Formula & Space group & Case & Method & Remark & Result & measured \\
\hline
cubic AgRbF3 & No. 221 & +0.5% axial strain in the [111] direction & SevenNet-0 (machine-learned potential) & - & lowest ω_opt(Γ) (< 0 if imaginary) 64.64 cm^-1 & - \\
cubic cadmium telluride & - & - & r2SCAN & - & calculated min. direct gap 1.179 eV & band gap 1.49 eV (300 K) \\
C11b niobium disilicide & - & - & MACE-MPA-0 (machine-learned potential) & - & stiffness matrix element C44 119.5 GPa; Voigt-Reuss-Hill Poisson ratio ν_VRH 0.248; polycrystalline P-wave velocity 7.331 km/s; polycrystalline transverse sound velocity 4.246 km/s; Debye temperature (elastic) 572.5 K & NbSi2 (P6222): Debye temperature 579 K (calorimetric, low-temperature specific heat); NbSi2 (P6422): Poisson's ratio 0.18 (single crystal, isotropic average of resonant ultrasound elastic constants) \\
tetragonal PbLi2RbSe4 & No. 107 & - & LDA & doubtful & DOS within ~0.2 eV of E_F 0.234 states/eV per atom & - \\
orthorhombic VZr & No. 65 & - & MACE-MPA-0 (machine-learned potential) & - & volume 18.3 Å³/atom & - \\
paratellurite (tellurium dioxide) & - & -1.2% axial strain in the [110] direction & PBEsol & - & calculated min. direct gap 2.897 eV & unstrained TeO2 (alpha-TeO2 (paratellurite), P41212): smallest direct gap 3.79 eV (powder, diffuse reflectance spectroscopy) \\
tetragonal ordered SrZr0.5Ti0.5O3 & No. 124 & biaxial ε_∥ = +1%, (001) plane & rigid-ion Morse (force field) & - & volume 13.3 Å³/atom & - \\
Sr4Nb2O9 & P-3m1 & - & r2SCAN & doubtful & hole effective mass (harmonic mean over directions) 1.886 m₀ & - \\
orthorhombic CrWSi4 & No. 65 & +1.6% biaxial strain parallel to (001), zero out-of-plane strain & LDA & doubtful & energy relative to the unstrained structure 11.26 meV atom⁻¹ & - \\
monoclinic ordered ScGa0.5Al0.5O3 & No. 8 & -2% axial strain in the [010] direction & PBEsol & - & volume 10.8 Å³/atom & - \\
monoclinic selenium monosulfide (SeS) & No. 5 & C2 ordering, 100% unlike pairs & PBE+D3(BJ) & - & volume 23.5 Å³/atom & - \\
molybdenum disulphide (MoS2) & - & 2D sheet & SCAN & - & CBM depth below vacuum 4.40 eV & - \\
rhombohedral indium(III) oxide (In2O3) & No. 160 & - & SevenNet-l3i5+D3(BJ) (machine-learned potential) & - & volume 13.8 Å³/atom & In2O3 (R-3c): volume 12.61 Å³/atom (diffraction) \\
cubic tetrairon nitride (Fe4N) & No. 221 & -0.5% axial strain in the [001] direction & PBEsol & - & DOS within ~0.2 eV of E_F 1.196 states/eV per atom; DOS spin polarization near E_F -35.35 %; maximum local spin moment 2.944 μB; energy relative to the unstrained structure 0.157 meV atom⁻¹; σ_uniaxial (tensile > 0) -1.206 GPa & unstrained Fe4N (fcc, Pm-3m): ordered moment 2.98 μB (for Fe, 300 K, one of two Fe sublattices) \\
trigonal zinc germanium nitride (ZnGeN2) & No. 156 & +2.25% biaxial strain parallel to (0001), zero out-of-plane strain & PBEsol & - & energy relative to the unstrained structure 13.24 meV atom⁻¹; average in-plane stress (tensile positive) 7.988 GPa & - \\
orthorhombic ordered Hf0.5Zr0.5NbO4 & No. 38 & - & MACE-MPA-0 (machine-learned potential) & - & volume 11.2 Å³/atom & - \\
rhombohedral ordered Ga0.8Al0.2P0.4As0.6 & No. 160 & biaxial ε_∥ = +1%, (0001) plane & GFN1-xTB (tight binding) & - & volume 23.4 Å³/atom & - \\
2H-tin(IV) sulfide & No. 164 & - & LDA & - & electron effective mass m* 0.37 m₀ & - \\
TaMnGe4 & C2/m & +2.4% uniaxial strain along [010] & r2SCAN & - & magnetic moment 0.36 μ_B/atom & - \\
trigonal Hf3Se4Te2 & No. 164 & - & PBE & - & DOS within ~0.2 eV of E_F 0.207 states/eV per atom & - \\
rocksalt sodium bromide & - & - & PBEsol & - & volume 26.1 Å³/atom & volume 26.64 Å³/atom (diffraction) \\
tetragonal ordered Cd0.5Zn0.5Te & No. 115 & biaxial ε_∥ = -2%, (001) plane & revTPSS & - & electron effective mass m* 0.09 m₀ & - \\
trigonal GaInNAs & No. 156 & +2.4% axial strain in the [0001] direction & PBEsol & - & DOS within ~0.2 eV of E_F 0.121 states/eV per atom; energy relative to the unstrained structure 5.023 meV atom⁻¹; σ_uniaxial (tensile > 0) 3.650 GPa & - \\
TiWZr2Se8 & - & 2D sheet & HSE06 & doubtful: this k-mesh is coarse for a metal & WF 4.99 eV & - \\
tetragonal ordered Hf0.25Zr0.75Se2 & No. 115 & - & vdW-DF-cx & - & hole effective mass (harmonic mean over directions) 0.276 m₀ & - \\
tetragonal ordered GeHf0.5Ti0.5O3 & No. 107 & - & mBJ & - & hole effective mass (harmonic mean over directions) 0.738 m₀ & - \\
Zr5C2N3 & R-3m & +2.4% biaxial strain in the (0001) plane & PBEsol & - & a 3.336 Å; unit-cell edge length c 39.21 Å; mass per unit volume 6.883 g/cm^3; avg. NN distance r_NN 2.316 Å; shortest C–neighbor distance in the first coordination shell 2.318 Å; longest C–neighbour distance in the first coordination sphere 2.328 Å & - \\
MgSnSiO5 & Amm2 & +2.4% uniaxial strain along [001] & r²SCAN+SOC & - & volume 11.2 Å³/atom & - \\
Ga2AlPAs2 & P3m1 & -1.2% uniaxial strain along [0001] & PBE & doubtful & average electronic part of the relative permittivity 11.45 & - \\
InSc4N5 & R-3m & - & PBEsol & - & calculated min. direct gap 1.335 eV & - \\
CaF2-type cobalt disilicide & - & - & LDA & - & DOS within ~0.2 eV of E_F 0.333 states/eV per atom; mean carrier speed at the Fermi energy 7.622 10⁵ m/s & - \\
rhombohedral ordered Mg0.5Hg0.5S & No. 160 & - & PBEsol & - & electron effective mass m* 0.10 m₀ & - \\